{"formula": "VB3", "sg": "R-3m", "xc": "HSE06", "lowest optical phonon at the zone centre (negative if imaginary) [cm⁻¹]": 272.1}
{"formula": "orthorhombic Mg2GaPN4", "sg": "Pmn21", "case": "-1.6% biaxial strain in the (001) plane", "xc": "r2SCAN", "volume [Å³/atom]": 10.7}
{"formula": "Ni2Ga2Al", "sg": "P-3m1", "xc": "PBEsol", "volume [Å³/atom]": 13.4}
{"formula": "tetragonal tungstic oxide (WO3)", "sg": "P-421m", "case": "-1.5% biaxial strain in the (001) plane", "xc": "MACE-MPA-0 (machine-learned potential)", "lowest optical phonon at the zone centre (negative if imaginary) [cm⁻¹]": -100.5}
{"formula": "Ti2HfBi", "sg": "P4/mmm", "xc": "HSE06", "volume [Å³/atom]": 19.9}
{"formula": "cubic LiTaIrAl", "sg": "F-43m", "case": "+1.5% biaxial strain in the (001) plane", "xc": "PBEsol", "remark": "doubtful", "static permittivity": 34.0}
{"formula": "trigonal CuZrSe2", "sg": "P-3m1", "xc": "HISS", "volume [Å³/atom]": 19.3}
{"formula": "tetragonal LiSrN", "sg": "P42/mmc", "xc": "LDA", "volume [Å³/atom]": 17.2}
{"formula": "monoclinic Rb2PbCd2Se4", "sg": "C2/m", "case": "+2% uniaxial strain along [010]", "xc": "WC", "energy relative to the unstrained cell [meV/atom]": 1.630, "uniaxial stress, positive in tension [GPa]": 0.866}
{"formula": "monoclinic La4Hf3ZrGe4", "sg": "C2/m", "xc": "HSE06", "volume [Å³/atom]": 25.4}
{"formula": "orthorhombic Ag5Li", "sg": "Pmmm", "case": "on the lattice of Ag5Cu", "xc": "LDA", "density of states within about 0.2 eV of the Fermi level [states/eV per atom]": 0.247}
{"formula": "orthorhombic Cu3Sn", "sg": "Immm", "xc": "HSE06", "calculated band gap [eV]": 0.00, "measured": "Cu3Sn (phase not stated): band gap = 0 eV (a metal, no gap)"}
{"formula": "orthorhombic HfSi3C4", "sg": "Amm2", "xc": "PBEsol", "static permittivity": 14.1}
{"formula": "Sr3PbSe4", "sg": "P4/mmm", "case": "+1% biaxial strain in the (001) plane, other dimensions held", "xc": "WC", "calculated smallest direct gap [eV]": 1.282}
{"formula": "tetragonal MgAu2O4", "sg": "I41/a", "xc": "r²SCAN+D3(BJ)", "volume [Å³/atom]": 11.7}
{"formula": "Ca3HfZr2Bi6", "sg": "C2/m", "xc": "PET-OMAD-S (machine-learned potential)", "transverse speed of sound in a polycrystal [km/s]": 1.767, "elastic Debye temperature [K]": 191.3}
{"formula": "half-Heusler ScPdBi", "xc": "r2SCAN", "density [g/cm³]": 8.805, "mean distance to the nearest neighbour [Å]": 2.805, "lattice constant a [Å]": 6.478, "mean distance from the Sc site to its 4 nearest neighbours [Å]": 2.805, "measured": "a = 6.43 Å (half-Heusler (MgAgAs type), single crystal, X-ray diffraction)"}
{"formula": "rhombohedral Al5N4Sb", "sg": "R3m", "xc": "HSE06", "remark": "doubtful: it includes the strain energy of another functional's geometry", "energy of formation [eV/atom]": -1.11}
{"formula": "monoclinic Ni5Pt3Al2", "sg": "Pm", "xc": "r2SCAN", "energy of formation [eV/atom]": -0.42}
{"formula": "trigonal HfTi2SiC4", "sg": "P3m1", "xc": "PBEsol", "elastic constant C33 [GPa]": 207.9, "elastic constant C44 [GPa]": 49.72, "Poisson's ratio (Hill average)": 0.352, "longitudinal speed of sound in a polycrystal [km/s]": 6.588, "transverse speed of sound in a polycrystal [km/s]": 3.149, "elastic Debye temperature [K]": 450.9}
{"formula": "orthorhombic tungsten monocarbide (WC)", "sg": "Cmcm", "xc": "PBEsol", "density [g/cm³]": 14.79, "mean distance to the nearest neighbour [Å]": 2.124, "lattice constant a [Å]": 3.017, "lattice constant b [Å]": 9.808, "lattice constant c [Å]": 2.973, "mean distance from the C site to its 2 nearest neighbours [Å]": 2.124, "measured": "WC (hexagonal, P-6m2): density = 15.8 g/cm³ (X-ray density)"}
{"formula": "hexagonal RbAg5", "sg": "P6/mmm", "xc": "rev-vdW-DF2", "calculated band gap [eV]": 0.00}
{"formula": "YSi2", "sg": "P6/mmm", "case": "+2.4% uniaxial strain along [1-100]", "xc": "PBEsol", "remark": "without LO-TO splitting", "top optical phonon [cm-1]": 440}
{"formula": "tetragonal ordered Sn0.25Ge0.75", "sg": "P-4m2", "case": "-0.5% biaxial strain in the (001) plane", "xc": "PBEsol", "density of states within about 0.2 eV of the Fermi level [states/eV per atom]": 0.057, "energy relative to the unstrained cell [meV/atom]": 0.449, "mean in-plane stress, positive in tension [GPa]": -0.505}